r²SCAN predicts that Sc₇HfO₄N₄ (space group No. 65) has a density of 5.68 g/cm³, an energy above competing phases of 31 meV/atom, a cohesive energy of 6.79 eV/atom and a states at Fermi level of 0.29 per eV per atom.
r²SCAN gives Ba₂TiSiP₄ (space group No. 82) a volume of 26.6 Å³ per atom.
r²SCAN+rVV10 predicts that Mg₂NiP₂ (space group No. 71) has a magnetic moment of 0.00 μB per atom.
r²SCAN+U gives TiIrF₅ (space group No. 12) (remark: the magnetic order is undecided) a magnetic moment of 0.07 μB per atom.
r²SCAN+U+rVV10 predicts that RuSiO₆ (space group No. 2) has a density of 3.61 g/cm³ and an energy above competing phases of 79 meV/atom.
r²SCAN gives Co₃Pd₅O₈ (space group No. 166) a volume of 10.8 Å³ per atom.
r²SCAN+U gives Bi₂Mn₃O₉ (space group No. 197) a shear modulus of 65 GPa and a Young's modulus of 165 GPa.
r²SCAN+rVV10 gives Y₂Sc₂ZrP₃ (space group No. 164) a density of 4.09 g/cm³, an energy above competing phases of 146 meV/atom, a cohesive energy of 5.48 eV/atom and a states at Fermi level of 0.49 per eV per atom.
r²SCAN predicts that the (111) surface of CsLiGe2 (space group Fd-3m) (remark: may be polar) has a surface energy of 0.38 J/m².
HSE06 gives Al₂SiO₅ (space group No. 59) a theoretical band gap of 7.21 eV. As measured, Al2SiO5 (Pnma) has a band gap of 9.1 eV (single crystal, XPS valence edge plus core-level electron energy loss onset).
AFQMC on cohesion (with the RPA's size correction) predicts that Ba4SnC3 (space group C2/m) has a cohesive energy by AFQMC of 4.47 eV per atom and a share of the cohesive energy that comes from correlation of 38 %.
r²SCAN+rVV10 predicts that Pd5Te3 (space group P-43m) has a formation energy of -0.14 eV per atom.
r²SCAN gives Ti₄RuGe (space group No. 164) a density of 6.50 g/cm³, an energy above competing phases of 83 meV/atom and a states at Fermi level of 0.45 per eV per atom.
r²SCAN+U predicts that MnNbO4 (space group I41md) has a largest atomic moment of 3.39 μB, a magnetisation of 0.69 T and a lead of parallel spins over the best other order of 9 meV per magnetic atom.
r²SCAN+U+rVV10 gives Y₂CoSnO₆ (space group No. 146) a magnetic moment of 0.00 μB per atom.
HSE06 gives Cs₃MgCo₂FeO₈ (space group No. 81) a theoretical band gap of 2.92 eV.
r²SCAN gives YIn₂N₃ (space group No. 36) a formation energy of -0.64 eV per atom.
PBEsol+DMFT at 600 K, paramagnetic gives Co₃B₇O₁₃I (space group No. 161) a largest instantaneous local moment along one axis by DMFT of 2.93 μB, a paramagnet's largest lasting local moment along one axis by DMFT of 2.90 μB and a gap of the paramagnet by DMFT of 4.8 eV.
r²SCAN gives CoAlB3O7(OH) (space group Cmce) a formation energy of -2.30 eV per atom.
r²SCAN gives Mg2ZrAu (space group C2/m) a volume of 20.9 Å³ per atom.
r²SCAN+rVV10 predicts that Ag₂Ga (space group No. 164) (spin-unpolarized) has a density of 9.51 g/cm³, a cohesive energy of 3.12 eV/atom and a states at Fermi level of 0.296 per eV per atom.
r²SCAN gives Mn₂RhGe (space group No. 123) a formation energy of -0.36 eV per atom.
HSE06 gives Rb₄NaGeO₃(NH)(NH₂) (space group No. 2) a theoretical band gap of 3.33 eV.
r²SCAN+rVV10 predicts that Ga2MoSe6 (space group P1) has a formation energy of -0.59 eV per atom.